DFT results

crystal	space group	system	method	remark	result	measured
zirconium vanadium oxide (Zr3VO8)	Pm-3m	at 4 GPa	DFT (PBEsol)	-	mean density of states in a window of roughly ±0.4 eV centred on EF 0.211 states/eV per atom; spin polarisation of the electronic states near the Fermi level 99.82 %; largest atomic spin magnetic moment 0.910 Bohr magnetons	-
TiTa3Mo4 intermetallic	Cmm2	+0.5% biaxial strain in the (010) plane	EAM (force field)	-	E_strain 0.889 meV atom⁻¹; avg. in-plane stress (+ = tension) 1.694 GPa	-
InAlPAs	R3m	-	DFT (PBE)	-	lattice parameter a 4.116 angstrom; c 20.32 angstrom; ρ_calc 4.139 g/cm^3; average distance from each atom to its closest neighbor 2.497 angstrom; minimum first-shell distance around P 2.474 angstrom; largest P–ligand distance in the first coordination shell 2.579 angstrom	-
gallium aluminum nitride (GaAl3N4)	R-3m	+1.5% biaxial strain in the (11-20) plane	MACE-MPA-0 (machine-learned potential)	-	E_strain 6.610 meV atom⁻¹; avg. in-plane stress (+ = tension) 7.928 GPa	-
iron gallium aluminum boride (Fe4GaAlB4)	Cmmm	spins alternating (001) planes	DFT (PBE)	-	net magnetic moment μ 0.00 Bohr magnetons per atom	-
LiNaTa2O6	P4/mmm	-	SevenNet-l3i5+D3(BJ) (machine-learned potential)	-	E_form -2.63 eV/atom	-
In	R-3m	-	MACE-MPA-0 (machine-learned potential)	-	atomic volume 27.3 Å^3/atom	In (I4/mmm): volume = 26.02 Å³/atom (diffraction)
HfZrCN	R3m	-2.4% biaxial strain in the (0001) plane	DFT (PBEsol)	-	out-of-plane strain normal to (0001) 1.558 %	-
InSb-IV	Cmcm	+1.6% uniaxial strain along [001]	DFT (PBE)	-	mean density of states in a window of roughly ±0.4 eV centred on EF 0.371 states/eV per atom	-
strontium hafnium titanium oxide (Sr2HfTiO6)	Pmm2	-	SevenNet-l3i5+D3(BJ) (machine-learned potential)	-	atomic volume 13.1 Å^3/atom	-
LaYO3	P3m1	-2% uniaxial strain along [0001]	DFT (PBEsol)	-	lattice parameter a 3.801 angstrom; c 17.34 angstrom; ρ_calc 6.333 g/cm^3; average distance from each atom to its closest neighbor 2.326 angstrom; minimum first-shell distance around Y 2.197 angstrom; largest Y–ligand distance in the first coordination shell 2.541 angstrom	-
Ge3Si3N8	C2	+2.4% biaxial strain in the (010) plane	PBE+D3(BJ)	doubtful	orientationally averaged effective hole mass (harmonic average) 1.429 m_e	-